At the DFT-PBEsol level, the (10-10) surface of RuCu (R-3m) (6.0 Å film) shows a work function Φ of 4.78 eV.

According to vdW-DF-cx, a nanosheet of α-molybdenum trioxide (Pnma, No. 62) (number of layers: 2) has a directionally averaged hole effective mass (harmonic mean) of 1.188 m_e.

According to DFT-PBEsol, LiNbO3 (C2/c) has an enthalpy of formation of -2.59 eV atom⁻¹. Experimentally, LiNbO3 (rhombohedral, R3c) has a formation enthalpy of -1342 kJ/mol (powder, 298 K, oxide melt solution calorimetry with thermochemical cycle).

At the DFT-PBEsol level, neutral Sb on the In site (Sb_In) in InGaSb2 (Cm, No. 8) (36-atom supercell, referenced to the pure elements) shows a formation energy of 0.32 eV.